Simulation summary

Task: estimate the PET-OMat-S (machine-learned potential) result for AlZnMg$_{2}$ (Amm2).
Answer: min. optical phonon freq. at Γ (imag. as negative) 88.44 cm^-1

Q: What does WC+SOC give for B2 HgCa?
A: The DOS within ~0.2 eV of E$_{F}$ is 0.627 states/eV per atom and the Fermi velocity averaged over the Fermi surface is 6.265 10⁵ m/s.

Q: What does M06-SX give for Ca$_{3}$STe$_{2}$ (P-3m1)?
A: The average volume per atom is 29.5 Å³ per atom.

Q: What does HSE06 give for CdPb$_{3}$SeTe$_{3}$ (Cm) (at 4 GPa)?
A: The computed bandgap is 0.67 eV.

Q: What does HSE06 give for Nb$_{2}$LiNaTe$_{4}$ (P-3m1) (on the lattice of NaLiNb2Se4)?
A: The computed E$_{g}$^dir is 1.633 eV.

Q: What does HSE06 give for Sn$_{2}$AuNiPd$_{4}$ (Pmmm)?
A: The DOS within ~0.2 eV of E$_{F}$ is 0.290 states/eV per atom.

Q: What does HSE06 give for C15 W$_{2}$Hf (on the lattice of TaW2)?
A: The computed bandgap is 0.00 eV.

Q: What does HSEsol give for Ag$_{2}$Cd$_{2}$Pt (Cm)?
A: The DOS within ~0.2 eV of E$_{F}$ is 0.268 states/eV per atom.

Task: estimate the MACE-MPA-0 (machine-learned potential) result for NiPd$_{2}$CoSi$_{4}$ (Pm) (-3% biaxial strain in the (001) plane).
Answer: ΔE vs. the undeformed cell 23.34 meV/atom and mean in-plane stress σ$_{∥}$ (positive = tensile) -9.671 GPa

Measurements on C26H12S8 (P-1) find a volume of 12.85 Å³/atom (113 K, diffraction).
Q: What does rVV10 give for C$_{26}$H$_{12}$S$_{8}$ (P-1)?
A: The average volume per atom is 12.5 Å³ per atom.

Task: estimate the EAM (force field) result for Pd6AuCu (P4/mmm) (-1.2% uniaxial strain along [001]).
Answer: average volume per atom 14.7 Å³ per atom

In the lab, unstrained BN (P63/mmc) shows a = 2.504, c = 6.66 Å. In the lab, unstrained BN (h-BN, P63/mmc) shows a density of 2.28 g/cm³ (298 K).
Task: estimate the r2SCAN+rVV10 result for hexagonal BN (-2.4% uniaxial strain along [1-100]).
Answer: unit cell dimension a 2.460 Å, length of lattice vector c 6.515 Å, crystal density 2.378 g/cc, average nearest-neighbor distance 1.419 Å, d$_{min}$(N–first shell) 1.419 Å and longest N bond length in the first coordination shell 1.437 Å

Task: estimate the r2SCAN+D3(BJ) result for PtNO$_{2}$F$_{6}$ (Cmmm) (at 8 GPa).
Answer: unit cell dimension a 6.074 Å, unit-cell edge length b 6.576 Å, length of lattice vector c 5.322 Å, crystal density 5.548 g/cc, average nearest-neighbor distance 1.661 Å and d$_{min}$(O–first shell) 1.129 Å

Task: estimate the PBEsol result for Zn$_{2}$SSe (I4$_{1}$/amd).
Answer: average volume per atom 17.1 Å³ per atom

When KO3Br (R3m) is measured, the volume is 16.95 Å³/atom (diffraction).
Q: What does PBEsol give for KO3Br (P21/m)?
A: The average volume per atom is 18.4 Å³ per atom.

In experiments on unstrained LaSF (P4/nmm), the band gap is 2.8 eV (optical absorption edge).
Q: What does PBEsol give for LaSF (P4/nmm) (+1% biaxial strain in the (001) plane, other dimensions held)?
A: The computed E$_{g}$^dir is 1.356 eV.

Q: What does rev-vdW-DF2 give for MoW$_{2}$S$_{2}$Se$_{2}$Te$_{2}$ (P3m1) (+1.5% biaxial strain in the (0001) plane)?
A: The R(589 nm) is 41.29 %, the real part of the complex refractive index at 589 nm is 4.341, the extinction coefficient at 589 nm is 1.024, the real part of the complex refractive index at 193 nm is 1.792 and the extinction coefficient at 193 nm is 2.023.

Task: estimate the rev-vdW-DF2 result for W$_{2}$NbS$_{5}$Te (Cm) (-1% biaxial strain in the (010) plane).
Answer: average volume per atom 19.3 Å³ per atom

Task: estimate the r2SCAN result for RhPtMnTa (I-4m2).
Answer: magnetic moment 0.00 Bohr magnetons per atom

Q: What does PET-OMat-S (machine-learned potential) give for Ir$_{2}$Ca$_{3}$Sr$_{2}$ (C2/m)?
A: The min. optical phonon freq. at Γ (imag. as negative) is 56.24 cm^-1.

Q: What does r2SCAN give for LuAlO$_{3}$ (R-3c)?
A: The conduction-band effective mass is 0.36 m0.

Task: estimate the SCAN+rVV10 result for MnFe$_{4}$AgSe$_{8}$ (F-43m) (remark: not the ground state; doubtful: it includes the strain energy of another functional's geometry).
Answer: heat of formation -0.28 eV/atom

Q: What does PBEsol+DMFT give for Pd$_{3}$Au$_{4}$Mn$_{2}$ (C2/m) (remark: not the ground state)?
A: The computed bandgap is 0.00 eV.

Q: What does PBEsol give for Ti$_{2}$GaCuO$_{6}$ (R3) (-2.4% biaxial strain in the (10-10) plane)?
A: The average volume per atom is 9.8 Å³ per atom.